When AlCo₂FeC (P4/mmm) ((100) biaxial strain, ε = +2%) is calculated with MACE-MPA-0 (machine-learned potential), the volume is 10.7 Å^3/atom.
When GaNaAs (C2/m) is calculated with r2SCAN, the volume is 23.2 Å^3/atom.
We ran r2SCAN on ordered AlAs₀.₆₂₅Sb₀.₃₇₅ (R3m) and found that its volume is 25.3 Å^3/atom.
When SnLu₄C₂As (P6̄m2) is calculated with BEEF-vdW, the volume is 20.0 Å^3/atom.
When AlIn₂As₂N (Imm2) is calculated with LDA, the volume is 20.8 Å^3/atom.
When SnAg₂Se₃ (Imm2) is calculated with rev-vdW-DF2, the volume is 28.8 Å^3/atom.
When AlZn₂Ti₃ (P4/mmm) is calculated with SevenNet-0 (machine-learned potential), the volume is 15.5 Å^3/atom.
We ran r2SCAN on Ta2AlC MAX phase (P63/mmc) (-1.2% biaxial strain in the (10-10) plane) and found that its volume is 14.0 Å^3/atom.
We ran HSE06 on Pb₂SrCs₂Se₄ (C2/m) ((001) biaxial strain, ε = -1.5%) and found that its volume is 36.8 Å^3/atom.
We ran r2SCAN on MgCeSn (I4/mmm) (+3% biaxial strain in the (100) plane) and found that its volume is 29.2 Å^3/atom.
When Zr₂HfC₃ (P3m1) is calculated with MS0, the volume is 16.2 Å^3/atom.
When ordered Mg₀.₆Zn₀.₄Te (I4̄m2) (uniaxial [001] strain of +2.25%) is calculated with PET-OMAD-S (machine-learned potential), the volume is 31.3 Å^3/atom.
We ran GFN1-xTB (tight binding) on Al6P5Sb (P3m1) and found that its volume is 22.0 Å^3/atom.
When CdK₂GeS₄ (I4̄) is calculated with SevenNet-0+D3(BJ) (machine-learned potential), the volume is 26.2 Å^3/atom.
When Sr2IrCd (Cm) is calculated with vdW-DF3-opt2, the volume is 34.2 Å^3/atom.
When Cd2Hg2ZnS5 (Cm) is calculated with vdW-DF2, the volume is 27.2 Å^3/atom.
When WBaO₃ (Pm3̄m) is calculated with r2SCAN, the volume is 13.2 Å^3/atom.
When NiMoGe (P6̄m2) is calculated with HSE06, the volume is 13.3 Å^3/atom.
Experimentally, BaAu2 (P6/mmm) has a volume of 27.44 Å³/atom (diffraction). When BaAu2 (P6/mmm) is calculated with optB88-vdW, the volume is 28.4 Å^3/atom.
When AlPd₆Y (P4/mmm) is calculated with PBEsol, the volume is 15.5 Å^3/atom.
We ran HSE06 on Pd₂Ni₃Co (P2/m) (remark: doubtful) and found that its volume is 13.0 Å^3/atom.
When PbSn₄S₂Se₃ (Imm2) (external pressure of 1 GPa) is calculated with HSE06, the volume is 26.3 Å^3/atom.
When Ru₃WMo₄ (P4/mmm) is calculated with AM05, the volume is 14.7 Å^3/atom.
When ZrScY (I4mm) is calculated with r2SCAN, the volume is 26.7 Å^3/atom.
When Be₂C₃ (Pnnm) (uniaxial [010] strain of +3.6%) is calculated with LDA, the volume is 8.1 Å^3/atom.
We ran LDA on MgK₂GeS₄ (I4̄2m) and found that its volume is 22.0 Å^3/atom.
We ran PET-OMAD-S (machine-learned potential) on NaLiTa2S4 (P-3m1) (-1% biaxial strain in the (0001) plane) and found that its volume is 16.1 Å^3/atom.
We ran PET-OMat-S (machine-learned potential) on Mn₄Mg₄Si₃Ge (I4mm) (remark: not the ground state) and found that its volume is 15.7 Å^3/atom.
We ran r2SCAN+D3(BJ) on SnZr₂S₂Se₄ (P3m1) (uniaxial [112̄0] strain of +1.2%) and found that its volume is 24.9 Å^3/atom.
When SrRuTeO6 (P312) (-1.6% uniaxial strain along [0001]) is calculated with PBEsol, the volume is 13.9 Å^3/atom.
When PtTa (P4/mmm) is calculated with WC, the volume is 15.9 Å^3/atom.
We ran PBEsol on Ga4PAs2Sb (Pmm2) and found that its volume is 23.3 Å^3/atom.